Calculated properties

Compound, Symmetry, System, Theory, Remark, Result, expt.
tetragonal PbTiO3, P4mm, +2% biaxial strain in the (001) plane, DFT (PBEsol), -, direction-averaged hole mass mh (harmonic mean) 0.483 m_e, -
SnZrBa₂O₆, P4/mmm, "P4/mmm ordered phase, 33% dissimilar pairs", DFT (PBEsol), -, total energy with respect to the I4/m-ordered phase 17.34 meV atom⁻¹, -
SiO₂ (silica), C2/c, -1.5% uniaxial strain parallel to [010], HSE06 hybrid DFT, -, calculated bandgap 7.52 eV, "unstrained SiO2 (quartz, P3121): band gap 9.0 eV (approximate)"
GaNi₄Ge₃, Pmc2₁, -, DFT (PBE), -, lattice constant a 3.823 angstrom; lattice constant b 11.52 angstrom; lattice constant c 4.957 angstrom, -
ordered PbGe₀.₂₅Sn₀.₇₅, P2, -, r2SCAN meta-GGA, -, shortest Pb–X distance (X in the first shell) 2.788 angstrom; distance from lead to the furthest atom in its first coordination sphere 2.969 angstrom, -
AlAsO4, P3121, +3% biaxial strain in the (0001) plane, SevenNet-l3i5+D3(BJ) (machine-learned potential), -, cell volume per atom 14.3 Å^3/atom, "unstrained AlAsO4 (P3121): volume 13.63 Å³/atom (293 K, diffraction)"
rock-salt ZrN, Fm-3m, +1.2% biaxial strain in the (001) plane, DFT (PBEsol), without LO-TO splitting, highest phonon wavenumber at q = 0 (without LO–TO splitting) 510 1/cm, -
AlGa₂P₂Sb, P3m1, -, PBE0, -, calculated bandgap 1.08 eV, -